Calculated properties

sodium beta-alumina (P63/mmc) | BEEF-vdW | isotropic shear modulus: 68.0 GPa | aggregate Young's modulus: 177 GPa | orientation-averaged Poisson's ratio: 0.304 | elastic tensor component C11: 313 GPa | elastic tensor component C12: 127 GPa | elastic tensor component C13: 62.1 GPa; vs measured: Young's modulus 210 GPa (beta alumina, ceramic, nominal composition), Poisson's ratio 0.25 (beta alumina, ceramic, nominal composition), C11 351 GPa (beta alumina, single crystal, optical interferometry), C12 136 GPa (beta alumina, single crystal, optical interferometry)
hcp Hf (P63/mmc) | DFT-LDA | isotropic shear modulus: 53.5 GPa | aggregate Young's modulus: 140 GPa | orientation-averaged Poisson's ratio: 0.307 | elastic tensor component C11: 193 GPa | elastic tensor component C12: 78.8 GPa | elastic tensor component C13: 81.7 GPa; vs measured: shear modulus 54.2 GPa (hcp, 293 K), Young's modulus 138 GPa (hcp, 294 K), Poisson's ratio 0.28 (Voigt-Reuss-Hill average from elastic constants), C11 181.1 GPa (single crystal, 300 K), C12 77.2 GPa (hcp, single crystal, 298 K, contains 4.1 mass% Zr), C13 66.1 GPa (single crystal, 298 K)
beryllium aluminum silicate (P6/mcc) | LAK | isotropic shear modulus: 81.3 GPa | aggregate Young's modulus: 213 GPa | orientation-averaged Poisson's ratio: 0.312 | elastic tensor component C11: 320 GPa | elastic tensor component C12: 135 GPa | elastic tensor component C13: 125 GPa; vs measured: shear modulus 78.8 GPa (beryl, single crystal, 298 K), Poisson's ratio 0.306 (beryl, single crystal, 298 K, sample of density 2.724 g/cm3, Hill average from single-crystal elastic constants, ultrasonic pulse), C11 297.1 GPa (beryl, single crystal, 298 K, sea green beryl), C12 128.9 GPa (hexagonal, single crystal, 298 K), C13 118.5 GPa (hexagonal, single crystal, 298 K)
CdSb (Pbca) | HSE06+D3 | isotropic shear modulus: 23.7 GPa | aggregate Young's modulus: 62.1 GPa | orientation-averaged Poisson's ratio: 0.310 | elastic tensor component C11: 82.9 GPa | elastic tensor component C12: 40.1 GPa | elastic tensor component C13: 32.9 GPa
osmium (P63/mmc) | DFT (PBEsol) | isotropic shear modulus: 283 GPa | aggregate Young's modulus: 697 GPa | orientation-averaged Poisson's ratio: 0.233 | elastic tensor component C11: 796 GPa | elastic tensor component C12: 244 GPa | elastic tensor component C13: 237 GPa; vs measured: shear modulus 275.2 GPa (single crystal, Hill average of measured single-crystal constants), Young's modulus 675.2 GPa (single crystal, Hill average of measured single-crystal constants), Poisson's ratio 0.25 (hcp, 298 K, annealed), C11 749.5 GPa (single crystal, 300 K), C12 229.9 GPa (single crystal, 300 K), C13 217.8 GPa (single crystal, 300 K)
RTP (rubidium titanyl phosphate) | revTPSS | isotropic shear modulus: 52.4 GPa | aggregate Young's modulus: 130 GPa | orientation-averaged Poisson's ratio: 0.239 | elastic tensor component C11: 154 GPa | elastic tensor component C12: 40.1 GPa | elastic tensor component C13: 45.9 GPa
chalcopyrite-type zinc germanium phosphide | r2SCAN+D4 | isotropic shear modulus: 56.0 GPa | aggregate Young's modulus: 138 GPa | orientation-averaged Poisson's ratio: 0.235 | elastic tensor component C11: 138 GPa | elastic tensor component C12: 59.9 GPa | elastic tensor component C13: 61.9 GPa
mullite-type Bi2Ga4O9 | DFT (PBEsol) | isotropic shear modulus: 51.9 GPa | aggregate Young's modulus: 131 GPa | orientation-averaged Poisson's ratio: 0.266 | elastic tensor component C11: 125 GPa | elastic tensor component C12: 69.0 GPa | elastic tensor component C13: 55.2 GPa